ordered Ba0.5Sr0.5MoO3 [#123] / DFT (PBEsol) / mean atomic volume: 12.7 Å³ per atom
BaSrTaSnO6 [#123], superlattice with 2/2 periodicity / DFT (r2SCAN) / mean atomic volume: 14.2 Å³ per atom
YPtZn [#107] / PET-OMAD-S (machine-learned potential) / mean atomic volume: 18.6 Å³ per atom
Fe2Co2PdPtNi2 [R3m], 1 + 1 superlattice / DFT (PBE) / mean atomic volume: 12.6 Å³ per atom
PdCoGeSi [#6] / DFT (PBEsol) / mean atomic volume: 13.6 Å³ per atom
fcc Cu / DFT (PBE) / mean atomic volume: 12.1 Å³ per atom [observed: volume 11.58 Å³/atom (diffraction)]
Sn2SiGe [P2/c], 2 + 2 superlattice / DFT (PBE) / mean atomic volume: 29.1 Å³ per atom
ordered NbSTe0.5Se0.5 [#160], superlattice with 1/1 periodicity / PBE+D3(BJ) / mean atomic volume: 20.6 Å³ per atom